Al5NAs4 (space group Cm), neutral F interstitial, 30-atom cell by DFT-LDA => calculated largest eigenvalue gap in the neighborhood of the Fermi level 0.983 eV, calculated HOMO-LUMO energy gap ΔEHL 0.000 eV
InAl3As3Sb (space group P3m1) by HSE06 hybrid DFT => calculated largest eigenvalue gap in the neighborhood of the Fermi level 1.073 eV, calculated HOMO-LUMO energy gap ΔEHL 1.073 eV
orthorhombic Hg8STe7 (space group Fmm2), neutral O interstitial defect, 32 atoms/cell by r2SCAN0 => calculated largest eigenvalue gap in the neighborhood of the Fermi level 0.997 eV, calculated HOMO-LUMO energy gap ΔEHL 0.997 eV
rhombohedral ZnBeSeTe (space group R3m), substitutional Bi on the Se site, site fraction 1/7 by MS2 => calculated largest eigenvalue gap in the neighborhood of the Fermi level 1.214 eV
tetragonal AlGaCu2Se4 (space group I-42m), substitutional Sn on the Al site, site fraction 1/5 by TASK => calculated largest eigenvalue gap in the neighborhood of the Fermi level 0.615 eV, calculated HOMO-LUMO energy gap ΔEHL 0.130 eV [measured: undoped CuAl0.5Ga0.5Se2 (alloy): band gap 2.21 eV (single crystal, 10 K, from A exciton series, wavelength-modulated reflectivity)]
triclinic Cu3K2Ge5O14 (space group P-1), neutral O vacancy (site 6 of 7), 48 atoms/cell by HSE06 hybrid DFT => calculated largest eigenvalue gap in the neighborhood of the Fermi level 2.465 eV, calculated HOMO-LUMO energy gap ΔEHL 2.465 eV, total magnetization of the cell 6 Bohr magnetons, largest on-site spin moment 0.760 Bohr magnetons
triclinic Mg2Ca7SN5 (space group P1), pair in the far arrangement by sX-LDA => calculated largest eigenvalue gap in the neighborhood of the Fermi level 1.136 eV, calculated HOMO-LUMO energy gap ΔEHL 0.547 eV
rhombohedral BiSc2LiO6 (space group R3), substitutional Sb on the Bi site, doped with 25% antimony by r2SCAN meta-GGA => calculated largest eigenvalue gap in the neighborhood of the Fermi level 2.684 eV, calculated HOMO-LUMO energy gap ΔEHL 2.684 eV
monoclinic ZnSn3Cd2O6 (space group Cm) by r2SCAN0 (remark: doubtful) => calculated largest eigenvalue gap in the neighborhood of the Fermi level 1.368 eV
monoclinic Al3InP3As (space group Cm), neutral In vacancy, 48 atoms/cell by DFT-LDA (remark: doubtful: the moment doesn't fit the electron count, so bands are partly filled on this k-mesh) => calculated largest eigenvalue gap in the neighborhood of the Fermi level 1.177 eV, calculated HOMO-LUMO energy gap ΔEHL 0.000 eV
Sr3ZnPtO6 (space group R-3c), Cd substituting for Zn, 1 in 4 by HSE06 hybrid DFT => calculated largest eigenvalue gap in the neighborhood of the Fermi level 4.151 eV, calculated HOMO-LUMO energy gap ΔEHL 4.151 eV
tetragonal Al4GaAs3Sb2 (space group I-4m2), neutral O interstitial defect, 30 atoms/cell by sX-LDA => calculated largest eigenvalue gap in the neighborhood of the Fermi level 1.045 eV, calculated HOMO-LUMO energy gap ΔEHL 1.045 eV
tetragonal AuCuCs2Br6 (space group I4/mmm), substitutional Ba on the Cs site, site fraction 1/8 by HSE06 hybrid DFT => calculated largest eigenvalue gap in the neighborhood of the Fermi level 1.998 eV, calculated HOMO-LUMO energy gap ΔEHL 0.000 eV
tetragonal ScYAs2O8 (space group I-4m2), neutral H interstitial defect, 36 atoms/cell by DD-RSH-CAM (remark: doubtful) => calculated largest eigenvalue gap in the neighborhood of the Fermi level 3.672 eV
beta-TaBiO4 by HSE06 hybrid DFT => calculated largest eigenvalue gap in the neighborhood of the Fermi level 4.252 eV, calculated HOMO-LUMO energy gap ΔEHL 4.252 eV [measured: band gap 2.77 eV (powder, UV-visible diffuse reflectance)]
Ge5Si (space group P-6m2), Sn substituting for Si, 1 in 8 by HSE06 hybrid DFT => calculated largest eigenvalue gap in the neighborhood of the Fermi level 0.549 eV, calculated HOMO-LUMO energy gap ΔEHL 0.549 eV
triclinic MoSCl3 (space group P-1), substitutional Se on the Cl site (site 2 of 3), site fraction 1/24 by HSE06+D3(BJ) => calculated largest eigenvalue gap in the neighborhood of the Fermi level 1.679 eV, calculated HOMO-LUMO energy gap ΔEHL 1.679 eV, total magnetization of the cell 7 Bohr magnetons, largest on-site spin moment 0.907 Bohr magnetons
ScAlN2 (space group P3m1), Sn substituting for Al (site 1 of 2), 1 in 8 by HSE06 hybrid DFT => calculated largest eigenvalue gap in the neighborhood of the Fermi level 3.897 eV, calculated HOMO-LUMO energy gap ΔEHL 0.000 eV
orthorhombic GaBAs2 (space group Fmm2) by HSE06 hybrid DFT => calculated largest eigenvalue gap in the neighborhood of the Fermi level 1.303 eV, calculated HOMO-LUMO energy gap ΔEHL 1.303 eV
stannite-type SnCdCu2Te4, substitutional Fe on the Cu site, doped with 25% iron by r2SCAN50 (remark: doubtful: the cells may be in different spin or electronic states, so their differences needn't come from the stated change) => calculated largest eigenvalue gap in the neighborhood of the Fermi level 0.981 eV, calculated HOMO-LUMO energy gap ΔEHL 0.000 eV, total magnetization of the cell 3 Bohr magnetons, largest on-site spin moment 3.679 Bohr magnetons
orthorhombic Cs2GeP2 (space group Ibam) by r2SCAN meta-GGA => calculated largest eigenvalue gap in the neighborhood of the Fermi level 1.444 eV, calculated HOMO-LUMO energy gap ΔEHL 1.444 eV
BaMg2O3 (space group Immm), Br substituting for O (6-fold site), 6.67% Br by HSE06 hybrid DFT => calculated largest eigenvalue gap in the neighborhood of the Fermi level 4.571 eV, calculated HOMO-LUMO energy gap ΔEHL 0.000 eV
orthorhombic TaLi2O3 (space group Fddd), substitutional Cd on the Li site (site 1 of 2), doped with 12.5% cadmium by HSE06 hybrid DFT => calculated largest eigenvalue gap in the neighborhood of the Fermi level 2.727 eV
orthorhombic GeSi7 (space group Pmn21), neutral Si-on-Ge antisite, 32 atoms/cell by DFT (PBEsol) => calculated largest eigenvalue gap in the neighborhood of the Fermi level 0.433 eV, calculated HOMO-LUMO energy gap ΔEHL 0.433 eV